First-principles data

1. Y3Ga5O12 [Ia-3d]: DFT-LDA computed direct gap Eg,dir 3.509 eV; vs experiment: band gap 6.6 eV (garnet, 298 K)
2. Ba2SrPbTe4 [P2/m]: HSE06 hybrid DFT computed direct gap Eg,dir 2.631 eV
3. hafnium silicate [No. 65]: PBE0 computed direct gap Eg,dir 4.266 eV
4. ordered MoS0.5SeTe0.5 [No. 156], +3% biaxial strain in the (0001) plane, other dimensions held: HSE06 hybrid DFT computed direct gap Eg,dir 0.704 eV
5. Mg3Hg3Se4Te2 [No. 156]: HSE06 hybrid DFT computed direct gap Eg,dir 0.462 eV, orientationally averaged effective hole mass (harmonic average) 0.208 m₀
6. Cs2Li2HfS4 [No. 21]: r2SCANh computed direct gap Eg,dir 4.514 eV
7. C6H8N2O2 [No. 14]: HSE06+D3(BJ) computed direct gap Eg,dir 3.229 eV, orientationally averaged effective hole mass (harmonic average) 2.577 m₀
8. Sr3SiO [No. 74], +0.5% biaxial strain in the (100) plane: HSE06 hybrid DFT computed direct gap Eg,dir 0.623 eV, energy relative to the unstrained structure 0.396 meV per atom, mean in-plane normal stress in the tension-positive convention 0.583 GPa; vs experiment: unstrained Sr3SiO (Pnma): band gap 0.84 eV (powder, diffuse reflectance)
9. YSc2In3N6 [No. 8]: HSE06 hybrid DFT computed direct gap Eg,dir 2.161 eV
10. TeO2H2 [No. 123], on the lattice of TeO2F2: HSE06+D3(BJ) computed direct gap Eg,dir 3.230 eV, median energy of optical excitations 11.01 eV
11. Pb2Cd2SnS5 [No. 107], -1% biaxial strain in the (110) plane: GGA-PBEsol (remark: doubtful: the gap is so narrow that the bands may be crossed or inverted) computed direct gap Eg,dir 0.494 eV
12. Mg2RuH6 [No. 225], -1% uniaxial strain along [111]: HSE06 hybrid DFT computed direct gap Eg,dir 4.569 eV, energy relative to the unstrained structure 0.393 meV per atom, uniaxial stress (tension positive) -1.426 GPa
13. In2S3 [R-3c], +1.5% uniaxial strain along [0001], other dimensions held: HSE06 hybrid DFT computed direct gap Eg,dir 1.572 eV, orientationally averaged effective hole mass (harmonic average) 0.656 m₀, energy relative to the unstrained structure 1.755 meV per atom, uniaxial stress (tension positive) 1.778 GPa; vs experiment: unstrained In2S3 (β, tetragonal, spinel type, I41/amd): smallest direct gap 2.03 eV
14. Cd2ZnS2Se [No. 36]: MS0 computed direct gap Eg,dir 1.685 eV
15. WAlO4 [No. 12], +3% biaxial strain in the (100) plane: GGA-PBEsol computed direct gap Eg,dir 1.093 eV
16. PbCdS2 [No. 156], at 0.5 GPa: r2SCAN meta-GGA computed direct gap Eg,dir 2.137 eV